Simulation summary

1. CsMnOsO$_6$ (space group P312): hybrid DFT (HSE06) magnetic moment per atom 0.44 μB per atom
2. NaLiMnS$_2$ (space group Cm): DFT (r2SCAN) polycrystalline shear modulus in the Voigt-Reuss-Hill approximation 23.81 GPa, VRH-averaged elastic modulus E 59.77 GPa, largest local spin magnetic moment μ$_{spin}$ 4.266 μB, isotropic Poisson ratio (VRH) 0.255, longitudinal wave velocity of the polycrystalline aggregate 5.263 km/s, transverse acoustic velocity v$_T$ in polycrystalline form 3.017 km/s
3. V$_{11}$Co (space group Immm), [001] axis strained uniaxially by +2.4%: DFT (r2SCAN) volume per atom 12.9 Å³/atom
4. TaS$_2$ (tantalum(IV) sulfide) (space group R-3m), [11-20] axis strained uniaxially by -3%: r2SCAN+D3(BJ) volume per atom 19.4 Å³/atom [lab value: unstrained TaS2 (Fmm2): volume = 35.06 Å³/atom (diffraction)]
5. Zr3Ti3Sn2Ge (space group P-62m): hybrid DFT (HSE06) density of states within about 0.2 eV of the Fermi energy 0.422 states/eV per atom
6. D0a TaNi$_3$: PBEsol+DMFT highest long-lived on-site d-electron moment in the paramagnetic (PM) phase 0.058 μB, largest instantaneous d-shell magnetic moment 1.036 μB, quasiparticle mass renormalisation 1.262
7. VNb$_7$ (space group P4/mmm): DFT (r2SCAN) compression modulus 176 GPa
8. Lu$_6$TeO$_{12}$ (space group R-3), constrained to the Bi$_6$TeO$_{12}$ lattice: DD-RSH-CAM calculated minimum direct band gap 5.364 eV
9. Na$_2$MnSnSe$_4$ (space group I-4), [001] axis strained uniaxially by +2.4%: DFT (PBEsol) average strain perpendicular to the loading direction -0.732 %
10. KAuTeSe$_2$ (space group C2/c): DFT (PBEsol) formation energy per atom -0.41 eV atom⁻¹
11. Pd$_7$Al$_3$ (space group C2/m): DFT (r2SCAN) formation energy per atom -0.77 eV atom⁻¹
12. TaCoPtAl$_5$ (space group Pmm2): DFT (r2SCAN) compression modulus 158 GPa